First-principles data

Crystal & Symmetry & System & Method & Remark & Result & lab value \\
\hline
Mo$_{5}$PtAl$_{2}$ & P$\bar{4}$m2 & - & HISS & - & density of states within about 0.2 eV of the Fermi level 0.508 states/eV per atom & - \\
ordered In$_{0.5}$Ga$_{0.5}$Se$_{0.5}$Te$_{0.5}$ & P3m1 & -1% (0001) biaxial strain & DFT (LDA) & - & energy relative to the unstrained cell 1.599 meV/atom; mean in-plane stress, positive in tension -0.810 GPa & - \\
CsKPdC$_{2}$ & P3m1 & - & DFT-HSE06 & - & lattice constant a 5.468 Å; lattice constant c 5.286 Å; density 3.670 g/cm³; mean distance to the nearest neighbour 2.184 Å & - \\
VPbO$_{2}$ & R$\bar{3}$m & -2% [11$\bar{2}$0] uniaxial strain & DFT-r2SCAN & doubtful: the cells may be in different spin or electronic states, so their differences needn't come from the stated change & lowest optical phonon at the zone centre (negative if imaginary) 32.36 cm⁻¹ & - \\
Sr$_{2}$SbH & P4/nmm & - & DFT-PBEsol & - & density 4.730 g/cm³; mean distance to the nearest neighbour 2.666 Å; lattice constant a 4.805 Å; lattice constant c 9.063 Å; mean distance from the Sr site to its first shell of neighbours 2.507 Å & - \\
In2AlBAs4 & Amm2 & - & PET-OMAD-S (machine-learned potential) & - & bulk modulus 68 GPa & - \\
Si3Ge2Sn & I-4m2 & -3.6% uniaxial strain along [001] & GFN1-xTB (tight binding) & - & energy relative to the unstrained cell 6.495 meV/atom; uniaxial stress, positive in tension -2.276 GPa & - \\
K$_{2}$MgBrClI$_{2}$ & Immm & - & DFT-HSE06 & - & volume 34.4 Å³/atom & - \\
ordered In$_{0.8}$Al$_{0.2}$As$_{0.6}$Sb$_{0.4}$ & R3m & +1.5% (0001) biaxial strain & DFT-r2SCAN & - & strain normal to the (0001) plane -0.837 % & - \\
ordered In$_{0.5}$Al$_{0.5}$GaO$_{3}$ & Cm & - & MACE-MPA-0+D3(BJ) (machine-learned potential) & - & formation energy -2.27 eV/atom & - \\
TiFe$_{2}$Co$_{2}$Au & Imm2 & - & DFT-PBEsol & doubtful & volume 12.3 Å³/atom & - \\
ordered Mg$_{0.25}$Cd$_{0.5}$Zn$_{0.25}$S & R3m & - & DFT-r2SCAN & - & hole mass (harmonic mean over directions) 0.508 m_e & - \\
Sr$_{2}$Li$_{2}$SSeF$_{2}$ & P4mm & - & TPSS & - & volume 18.5 Å³/atom & - \\
Pt$_{3}$Cu & I4/mmm & at the lattice parameters of Co$_{3}$Cu & DFT-PBEsol & without LO-TO splitting & highest zone-center phonon 381 cm-1 & - \\
Föppl-structure LiO & - & - & BEEF-vdW & - & volume 8.3 Å³/atom & volume 8.47 Å³/atom (diffraction) \\
Li$_{2}$HgSiSe$_{4}$ & I$\bar{4}$2m & - & HISS & - & elastic constant C33 49.25 GPa; elastic constant C44 18.83 GPa; Poisson's ratio (Hill average) 0.307; longitudinal speed of sound in a polycrystal 3.628 km/s; transverse speed of sound in a polycrystal 1.916 km/s; elastic Debye temperature 222.2 K & - \\